formula, symmetry, system, theory, remark, result, expt.
orthorhombic La2Ti2O7, Cmc21, -1.2% strain applied along the [010] axis, PET-OMat-S+D3(BJ) (machine-learned potential), -, strain energy per atom 1.107 meV per atom; axial stress under uniaxial loading (tensile positive) -2.386 GPa, -
Ca2CoSi2O7, P-421m, spins alternating (100) planes, DFT-PBE, -, mass per unit volume 3.239 g cm⁻³; mean nearest-neighbour (NN) spacing 1.789 Å, -
GeHf5N8, Pm, -, DFT-PBEsol, without LO-TO splitting, highest Γ-point phonon frequency 882 1/cm, -
Hf5CN4, R-3m, -1.5% biaxial strain in the (0001) plane, MACE-MPA-0 (machine-learned potential), -, strain energy per atom 8.455 meV per atom; mean in-plane stress σ∥ (positive = tensile) -7.790 GPa, -
H2ZnO2, -, "sheet, +1% biaxial strain in its plane", PBE+D3, -, strain energy per atom 0.964 meV per atom; mean in-plane 2D stress (positive = tensile) 0.899 N/m, -
In2Mn2N3Cl3, P-6m2, using the Y2Mn2N3Cl3 cell parameters, DFT-HSE06, -, largest atomic spin magnetic moment 4.063 μB, -
chalcopyrite LiInS2, -, -, DFT-PBE, -, formation energy from the elements -0.9 eV atom⁻¹, -
Nb4CNS2, P-3m1, -, DFT-r2SCAN, -, density of states N(E) averaged over approximately EF ± 0.2 eV 0.516 states/eV per atom, -
4H-SiC, -, P63mc before relaxation, DFT-HSE06, -, theoretical minimum direct band gap 4.363 eV, "SiC (3C, F-43m): smallest direct gap 6.0 eV (298 K)"
CsAgO, I4/mmm, -, PBE+D3(BJ), -, V/N 27 Å³/atom, volume 26.96 Å³/atom (diffraction)
Hf2Zr3S10, I4/mmm, -, DFT-PBE, doubtful: it includes the strain energy of another functional's geometry, formation energy from the elements -1.3 eV atom⁻¹, -
Cr3PtN, Pm-3m, "+3.6% biaxial strain in the (111) plane, other dimensions held", DFT-PBE, -, mean nearest-neighbour (NN) spacing 2.122 Å; shortest center-to-vertex distance in the N coordination polyhedron 1.965 Å; maximum distance from N to its first-shell neighbors 1.965 Å, -
ScCrH2, Pmmm, "+2% uniaxial strain along [001], other dimensions held", MACE-MPA-0 (machine-learned potential), -, minimum optical phonon frequency ω_min at the Γ point (imaginary modes negative) 142.7 1/cm, -
Ca2CoNi6P4, Pmn21, -, DFT-PBE, -, V/N 13 Å³/atom, -
Ta7Co6, R-3m, "+2.25% shear, axes [0001] and [11-20]", optB88-vdW, -, theoretical band gap 0.0 eV, -
anatase TiO2, I41/amd, -, PET-OMAD-S (machine-learned potential), -, V/N 11 Å³/atom, volume 11.36 Å³/atom (diffraction)
Li2TaNbO6, R3, under an applied pressure of 3 GPa, DFT (LDA), -, V/N 10 Å³/atom, -
TaNbAsP, Imm2, -1.2% biaxial strain parallel to (010), DFT-PBE, -, theoretical band gap 0.0 eV, -
Fe3Al3S4O4, R3m, -, DFT-PBE, -, a 6.241 Å; c-axis length 16.71 Å; mass per unit volume 3.895 g cm⁻³; mean nearest-neighbour (NN) spacing 2.047 Å, -
HfSnS2Se2, -, "2D slab, uniaxial strain of +1% in the sheet plane, transverse to the shortest primitive vector", DFT-HSE06, doubtful, ionization potential 6.6 eV, -
rutile-type CoF2, -, -2.4% biaxial strain parallel to (001), DFT-r2SCAN, -, a 4.546 Å; c-axis length 3.257 Å; mass per unit volume 4.781 g cm⁻³; mean nearest-neighbour (NN) spacing 1.964 Å; shortest center-to-vertex distance in the Co coordination polyhedron 1.964 Å; maximum distance from Co to its first-shell neighbors 2.053 Å, "unstrained CoF2 (rutile, P42/mnm): a = 4.695, c = 3.182 Å (300 K), density 4.592 g/cm³ (298 K, X-ray density)"
AuSbSn2, P-3m1, -, DFT-PBE, doubtful, "c-axis length 6.509 Å; ⟨dNN⟩ (Sb site, 8-fold coordination) 3.179 Å", -
Li3PS4, I-42m, under an applied pressure of 5 GPa, PET-OMAD-S (machine-learned potential), -, minimum optical phonon frequency ω_min at the Γ point (imaginary modes negative) 79.64 1/cm, -
ZrVSi2, Pmc21, -, PET-OMAD-S (machine-learned potential), -, formation energy from the elements -0.7 eV atom⁻¹, -